B1 ScS / DFT-PBE / density of states within about 0.2 eV of the Fermi energy 0.543 states/eV per atom / average Fermi velocity 7.136 10⁵ m/s / free-carrier plasma energy averaged over all directions 6.511 eV / ⟨ρλ⟩ (orientational average) 8.730 10⁻¹⁶ Ω m²
MoTiC [I-4m2, #119] / DFT-r2SCAN / density of states within about 0.2 eV of the Fermi energy 0.519 states/eV per atom / Hill shear modulus 98.69 GPa / VRH-averaged elastic modulus E 255.0 GPa / C11 444.5 GPa / C12 116.4 GPa / C13 128.4 GPa
CsCl-type LaMg, -2% uniaxial strain along [001] / DFT-PBE / density of states within about 0.2 eV of the Fermi energy 0.983 states/eV per atom / average Fermi velocity 3.702 10⁵ m/s / energy relative to the unstrained structure 1.163 meV/atom / axial stress under uniaxial loading (tensile positive) -0.654 GPa
ζ′-SnAu5, +2.4% uniaxial strain along [0001] / DFT-PBEsol / density of states within about 0.2 eV of the Fermi energy 0.242 states/eV per atom / free-carrier plasma energy averaged over all directions 5.859 eV / intraband plasma frequency ωp (E ∥ ab) 6.331 eV / bare c-axis plasma frequency ωp,c 4.777 eV / ⟨ρλ⟩ (orientational average) 14.21 10⁻¹⁶ Ω m² / ab-plane ρ × λ 12.02 10⁻¹⁶ Ω m²
Mo3Nb [Cmmm, #65] / DFT (LDA) / density of states within about 0.2 eV of the Fermi energy 0.500 states/eV per atom / average Fermi velocity 7.309 10⁵ m/s
B2 ZnCu / DFT-PBE / density of states within about 0.2 eV of the Fermi energy 0.253 states/eV per atom / average Fermi velocity 13.45 10⁵ m/s / Hill shear modulus 32.96 GPa / VRH-averaged elastic modulus E 90.16 GPa / C11 121.8 GPa / C12 109.8 GPa; vs observed: shear modulus 36.9 GPa (298 K, Hill average of single-crystal elastic constants, ultrasonic), C11 129 GPa (B2, single crystal, 298 K), C12 109.7 GPa (bcc, single crystal, ordered); ZnCu (bcc): Young's modulus 98.067 GPa (polycrystal)
W3Ni [Pm-3m] / SCAN / density of states within about 0.2 eV of the Fermi energy 0.709 states/eV per atom
Nb2TaCN2 [P3m1] / DFT-r2SCAN / density of states within about 0.2 eV of the Fermi energy 0.387 states/eV per atom / free-carrier plasma energy averaged over all directions 3.825 eV / intraband plasma frequency ωp (E ∥ ab) 4.525 eV / bare c-axis plasma frequency ωp,c 1.717 eV / ⟨ρλ⟩ (orientational average) 14.96 10⁻¹⁶ Ω m² / ab-plane ρ × λ 10.90 10⁻¹⁶ Ω m²
AlB2-type MgB2 [P6/mmm, #191] / LDA (VWN) / density of states within about 0.2 eV of the Fermi energy 0.234 states/eV per atom / average Fermi velocity 8.395 10⁵ m/s
hexagonal TaB2, +3.6% shear strain between [1-100] and [0001] / DFT-PBEsol / density of states within about 0.2 eV of the Fermi energy 0.318 states/eV per atom / average Fermi velocity 8.864 10⁵ m/s / free-carrier plasma energy averaged over all directions 9.071 eV / ⟨ρλ⟩ (orientational average) 5.840 10⁻¹⁶ Ω m² / energy relative to the unstrained structure 8.439 meV/atom / shear stress 8.276 GPa
PdLi2Sb [F-43m, #216], on the lattice of Li2PdAl / DFT-PBEsol / density of states within about 0.2 eV of the Fermi energy 0.268 states/eV per atom / average Fermi velocity 8.872 10⁵ m/s
Ti [Fm-3m, #225] / DFT (LDA) / density of states within about 0.2 eV of the Fermi energy 1.663 states/eV per atom / average Fermi velocity 3.585 10⁵ m/s
rock-salt HfC, +0.5% biaxial strain in the (110) plane / DFT-r2SCAN / density of states within about 0.2 eV of the Fermi energy 0.122 states/eV per atom / free-carrier plasma energy averaged over all directions 3.671 eV / ⟨ρλ⟩ (orientational average) 28.14 10⁻¹⁶ Ω m² / energy relative to the unstrained structure 1.104 meV/atom / average in-plane normal stress (+ tensile, − compressive) 2.795 GPa
PtCu2W [P4/mmm, #123], on the lattice of WMo2Pt / DFT-PBEsol / density of states within about 0.2 eV of the Fermi energy 1.397 states/eV per atom / average Fermi velocity 2.464 10⁵ m/s / free-carrier plasma energy averaged over all directions 4.740 eV / intraband plasma frequency ωp (E ∥ ab) 5.349 eV / bare c-axis plasma frequency ωp,c 3.190 eV / ⟨ρλ⟩ (orientational average) 7.304 10⁻¹⁶ Ω m²
CoSn [Pm-3m], on the lattice of CoGa / DFT-PBEsol / density of states within about 0.2 eV of the Fermi energy 0.734 states/eV per atom / average Fermi velocity 4.026 10⁵ m/s / largest on-site spin moment 0.000 μB / free-carrier plasma energy averaged over all directions 6.037 eV / ⟨ρλ⟩ (orientational average) 6.779 10⁻¹⁶ Ω m²
AlB2-type YB2, at 12 GPa / DFT-PBE / density of states within about 0.2 eV of the Fermi energy 0.327 states/eV per atom / average Fermi velocity 5.944 10⁵ m/s
Au2Ba [P6/mmm, #191], -1% biaxial strain in the (10-10) plane / DFT-r2SCAN / density of states within about 0.2 eV of the Fermi energy 0.317 states/eV per atom / average Fermi velocity 6.302 10⁵ m/s / free-carrier plasma energy averaged over all directions 4.156 eV / ⟨ρλ⟩ (orientational average) 24.71 10⁻¹⁶ Ω m² / energy relative to the unstrained structure 1.029 meV/atom / average in-plane normal stress (+ tensile, − compressive) -0.591 GPa
B2 RuV / DFT-r2SCAN / density of states within about 0.2 eV of the Fermi energy 1.486 states/eV per atom / average Fermi velocity 3.237 10⁵ m/s
NiCu2Al [F-43m] / DFT-r2SCAN / density of states within about 0.2 eV of the Fermi energy 0.376 states/eV per atom / average Fermi velocity 8.601 10⁵ m/s
Tc [Fm-3m, #225] / DFT-r2SCAN / density of states within about 0.2 eV of the Fermi energy 1.040 states/eV per atom / average Fermi velocity 7.074 10⁵ m/s / Hill shear modulus 143.8 GPa / VRH-averaged elastic modulus E 374.8 GPa / C11 454.2 GPa / C12 249.9 GPa; vs observed: Tc (hcp, P63/mmc): shear modulus 122 GPa (polycrystal, 298 K), Young's modulus 322 GPa
TiHfC2 [I41/amd] / DFT-PBE / density of states within about 0.2 eV of the Fermi energy 0.142 states/eV per atom
InCuAg [F-43m, #216] / DFT-r2SCAN / density of states within about 0.2 eV of the Fermi energy 0.368 states/eV per atom / average Fermi velocity 12.08 10⁵ m/s / Hill shear modulus 13.64 GPa / VRH-averaged elastic modulus E 38.76 GPa / C11 100.7 GPa / C12 71.83 GPa
AlB2-type ScB2 [P6/mmm, #191] / DFT-PBEsol / density of states within about 0.2 eV of the Fermi energy 0.307 states/eV per atom / average Fermi velocity 6.080 10⁵ m/s / Hill shear modulus 202.4 GPa / VRH-averaged elastic modulus E 454.3 GPa / C11 512.4 GPa / C12 50.41 GPa; vs observed: Young's modulus 480 GPa (experiment quoted from Levchenko et al.)
Ga2AgTi [P3m1, #156] / optB88-vdW / density of states within about 0.2 eV of the Fermi energy 0.813 states/eV per atom
AlBNSb [R3m, #160], on the lattice of AlBNAs / DFT (LDA) / density of states within about 0.2 eV of the Fermi energy 0.147 states/eV per atom
LaRu2Si2 [I4/mmm] / revPBE / density of states within about 0.2 eV of the Fermi energy 0.433 states/eV per atom
TaReMoP3 [P-6] / PBE+rVV10L / density of states within about 0.2 eV of the Fermi energy 0.363 states/eV per atom
bcc Na, at 2 GPa / LDA (VWN) / density of states within about 0.2 eV of the Fermi energy 0.412 states/eV per atom / average Fermi velocity 11.16 10⁵ m/s / free-carrier plasma energy averaged over all directions 6.572 eV / ⟨ρλ⟩ (orientational average) 12.34 10⁻¹⁶ Ω m²; vs observed: Na (Im-3m) at ambient pressure: plasma energy 5.91 eV (from optical plasma edge, core polarisation neglected)
AlSrGe [P-6m2, #187] / r²SCAN+rVV10 / density of states within about 0.2 eV of the Fermi energy 0.371 states/eV per atom / average Fermi velocity 6.310 10⁵ m/s / free-carrier plasma energy averaged over all directions 4.104 eV / intraband plasma frequency ωp (E ∥ ab) 4.418 eV / bare c-axis plasma frequency ωp,c 3.388 eV / ⟨ρλ⟩ (orientational average) 19.65 10⁻¹⁶ Ω m²
D022 Al3Ti [I4/mmm, #139], +0.8% uniaxial strain along [001] / DFT (LDA) / density of states within about 0.2 eV of the Fermi energy 0.402 states/eV per atom / average Fermi velocity 4.878 10⁵ m/s / energy relative to the unstrained structure 0.617 meV/atom / axial stress under uniaxial loading (tensile positive) 1.846 GPa
Rb [Im-3m], at 4.5 GPa / AM05 / density of states within about 0.2 eV of the Fermi energy 0.931 states/eV per atom / average Fermi velocity 5.729 10⁵ m/s / free-carrier plasma energy averaged over all directions 4.138 eV / ⟨ρλ⟩ (orientational average) 17.38 10⁻¹⁶ Ω m²; vs observed: Rb (Im-3m) at ambient pressure: plasma energy 3.65 eV (from optical plasma edge, core polarisation neglected)
TaVC2 [P-6m2] / DFT (LDA) / density of states within about 0.2 eV of the Fermi energy 0.940 states/eV per atom / average Fermi velocity 2.798 10⁵ m/s